compound & symmetry & case & functional & remark & result & lab value \\
\hline
SiGe & P21/m & +2% biaxial strain parallel to (001) & DFT (LDA) & - & harmonic average of the effective mass of holes over crystal directions 0.148 m_e; total energy per atom referenced to zero strain 9.900 meV per atom; mean in-plane normal stress in the tension-positive convention 3.743 GPa & - \\
In4YSc3N8 & P3m1 & -3% biaxial strain in the (11-20) plane, other dimensions held & DFT-r2SCAN & - & harmonic average of the effective mass of holes over crystal directions 1.157 m_e; total energy per atom referenced to zero strain 26.60 meV per atom; mean in-plane normal stress in the tension-positive convention -9.311 GPa & - \\
Ca5Cl2Br8 & P4/n & - & DFT-PBEsol & doubtful & harmonic average of the effective mass of holes over crystal directions 4.523 m_e & - \\
ZrHfS2Se2 & Cm & +0.75% strain applied along the [001] axis & DFT-HSE06 & - & calculated band-gap energy 1.18 eV & - \\
Mo3WN4 & Cmce & - & PET-MAD-S 1.6 (machine-learned potential) & doubtful: the cells may differ in a second way, such as a distortion that only some of them made, so their differences needn't come from the stated change & cell volume per atom 10.0 Å^3/atom & - \\
InGaN2 & P3m1 & - & GW (G0W0 from PBE) & - & calculated direct band gap 0.694 eV & In0.5Ga0.5N (alloy, wurtzite, P63mc): band gap = 1.75 eV (film, 295 K, optical absorption) \\
Pt4S4SeTe3 & R3m & - & DFT-PBE & - & electron band mass 0.35 m_e & - \\
Sn2Ti2S7Se & P3m1 & +2.4% strain applied along the [1-100] axis & PBE+D3(BJ) & - & mean transverse normal strain -0.520 % & - \\